At the r²SCAN level, the (041) facet of tricobalt boride (Co3B) (Cmcm, #63) shows a work function of 4.5 eV.
At the r²SCAN level, CrVGe2 (Amm2, #38) shows a volume of 16 Å³ per atom.
In the lab, C10H8 (P21/c) shows a band gap of 5.0 eV (lower end of the quoted range of measured gaps). According to HSE, C10H8 (P21/c) has a calculated band gap of 3.8 eV.
At the HSE level, Li2TaO4H (I-4, #82) shows a calculated band gap of 6.0 eV.
According to r²SCAN, CuSi2 (P-3, #147) has a calculated band gap of 0.0 eV.
At the r²SCAN level, the (211) surface of Mn2CoGa (P42/mnm) shows a surface energy of 1.8 J/m².
At the r²SCAN level, W6Ge (C2/m, #12) shows a density of 17.84 g/cm³, an energy above competing phases of 144 meV/atom, a cohesive energy of 7.24 eV/atom and a states at Fermi level of 0.40 per eV per atom.
According to r²SCAN+rVV10, ordered Hg0.5Cd0.5Se (Pna2_1, #33) has a net moment of 0.0 μB per atom.
According to r²SCAN+U, ZnCo4Fe6GeO16 (Cm) has a bulk modulus of 179 GPa.
According to r²SCAN+rVV10, SnGd2O4 (C2/c, #15) has an energy of formation of -3.1 eV per atom.
At the r²SCAN level, ZrAl6Sr7O18(11-20) (R-3, #148) shows a surface energy of 1.1 J/m².
At the HSE level, WPdCa2O6 (P2_1/c, #14) shows a calculated least direct gap of 2.54 eV.
At the r²SCAN+rVV10 level, Bi5Ga3 (Pmna, #53) shows a net moment of 0.0 μB per atom.
At the r²SCAN+rVV10 level, IrI2Br2 (P-1, #2) (no spin) shows a volume of 31 Å³ per atom.
According to r²SCAN, Pt2Si3 (P6_3/mmc, #194) has a volume of 16 Å³ per atom.
At the r²SCAN+rVV10 level, AlTlSe2 (C2/c, #15) shows a volume of 28 Å³ per atom.